{"compound": "AgAlTe2", "space_group": "I-42d", "method": "r²SCAN", "lattice thermal conductivity in its best direction at 300 K by the Boltzmann equation in r2SCAN [W/(m K)]": 1.64, "share of the lattice thermal conductivity in r2SCAN at 300 K that is left in grains of 50 nm [%]": 48.8}
{"compound": "In2Sn3S7", "space_group": "P21/m", "method": "HSE06", "theoretical least direct gap [eV]": 1.01}
{"compound": "Al", "space_group": "Fm3̄m", "method": "r2SCAN, at 300 K with vibrations", "volume at 300 K with vibrations by r2SCAN [Å³ per atom]": 16.21, "measured": "volume = 16.41 Å³/atom (diffraction)"}
{"compound": "VTaB₃ (151)", "space_group": "Cmcm", "method": "r²SCAN", "surface energy [J/m²]": 2.81}